cubic perovskite calcium ruthenium trioxide, in the unit cell of SrRuO3 by rSCAN -> calculated band gap 0.00 eV [experiment: unstrained CaRuO3 (Pnma): band gap = 0 eV (a metal, no gap)]
La2O6PdSi in P4/mmm by DFT (PBE) -> calculated band gap 0.00 eV
GeN2OSi in Cm, -2.4% [001] uniaxial strain by HSE06@PBE -> calculated band gap 5.22 eV
InOCl, sheet, +2.4% biaxial strain in its plane by DFT (PBE) -> calculated band gap 2.40 eV
MoWN2 in P-3m1, -3.6% uniaxial strain along [0001], other dimensions held by PW91 -> calculated band gap 0.00 eV
BiHfKO6Sr in F-43m, biaxially strained by +0.75% in the (001) plane by DFT (PBEsol) (remark: doubtful) -> calculated band gap 1.58 eV
Al2GePt9 in P-3m1, in the unit cell of Ni9Al2Ge by DFT (PBE) -> calculated band gap 0.00 eV
tungsten diselenide, two-dimensional crystal by DFT (PBEsol) -> calculated band gap 1.72 eV
Ge2PbSn in P-4m2 by RPBE -> calculated band gap 0.00 eV
ordered GeS0.5Se0.5 in Pmn21 by rVV10 -> calculated band gap 0.96 eV [experiment: GeS0.5Se0.5 (alloy, Pnma): band gap = 1.28 eV (optical absorption)]
ordered W0.5Mo0.5S1.5Se0.5 in Cm, biaxially strained by -2% in the (100) plane by PBE+D3(BJ) -> calculated band gap 0.80 eV
wurtzite indium antimonide in P63mc by r2SCAN+rVV10 (remark: doubtful: the gap is so narrow that the bands may be crossed or inverted) -> calculated band gap 0.11 eV [experiment: InSb (zincblende, F-43m): band gap = 0.18 eV (298 K)]
tungsten disulfide, two-dimensional crystal, uniaxial strain of +6% parallel to the shortest primitive vector by GFN1-xTB (tight binding) -> calculated band gap 0.00 eV
GeSb2SeTe3, two-dimensional crystal by HSE06@PBE (remark: doubtful: the step to a band edge, which was taken from another method's bands, may not hold here) -> calculated band gap 0.65 eV
AsCa4Sn in I4mm by WC -> calculated band gap 0.00 eV
Ga2AlN3 in P3m1, +6.75% shear strain between [1-100] and [0001] by PBE0@PBE -> calculated band gap 3.90 eV [experiment: Ga2AlN3 (alloy, P63mc): band gap = 4.09 eV (film, photoluminescence peak)]
BaEuHfO6Ti in F-43m, biaxially strained by -2% in the (001) plane by DFT (PBE) -> calculated band gap 0.00 eV
Al2BiLaO6 in P42/mcm by RPBE -> calculated band gap 2.94 eV
AlN4Ti2 in Fd-3m, pressure: 9 GPa by DFT (PBEsol) -> calculated band gap 0.00 eV
Al4PrY in F-43m, biaxially strained by -2% in the (001) plane by DFT (PBE) -> calculated band gap 0.00 eV
ordered Ta0.5Nb0.5As0.25P0.75 in Pmm2, -1.2% [100] uniaxial strain by optB86b-vdW -> calculated band gap 0.00 eV
spinel CdIn2Se4 by BLYP -> calculated band gap 0.25 eV [experiment: CdIn2Se4 (phase not stated): band gap = 1.55 eV (298 K)]
tetragonal potassium hexachlorostannate by DFT (r2SCAN) -> calculated band gap 3.26 eV
Co6ZrNiGe5 in P-6m2 by DFT (PBEsol) -> calculated band gap 0.00 eV
ordered Mg0.5Zn0.5O in P4/mmm, -1.6% [110] uniaxial strain by r2SCAN+D3(BJ) -> calculated band gap 2.14 eV [experiment: Mg0.5Zn0.5O (alloy): band gap = 4.5 eV (film)]
ordered Sr0.5Ca1.5HgSn in P-4m2, +3% [001] uniaxial strain by WC (remark: doubtful: the gap is so narrow that the bands may be crossed or inverted) -> calculated band gap 0.11 eV
CaCN2 in R-3m, +2.4% uniaxial strain along [11-20] by HSE06@PBE -> calculated band gap 4.63 eV
tetragonal barium titanate in P4mm, biaxially strained by +1% in the (001) plane by DFT (r2SCAN) -> calculated band gap 2.32 eV [experiment: unstrained BaTiO3 (perovskite, P4mm): band gap = 3.3 eV (approximate)]
palladium dioxide in P42/mnm, pressure: 8 GPa by PW91 -> calculated band gap 0.00 eV
CdGaInO4 in R3m, +4.5% [1-100]/[11-20] shear strain by DFT (PBE) -> calculated band gap 0.56 eV
SnNbS2Se2 in P3m1 by PBE+D3(BJ) -> calculated band gap 0.00 eV
ordered Sn0.25Si0.75C in P-43m, biaxially strained by +0.5% in the (111) plane by GW (G0W0 from PBE) -> calculated band gap 2.43 eV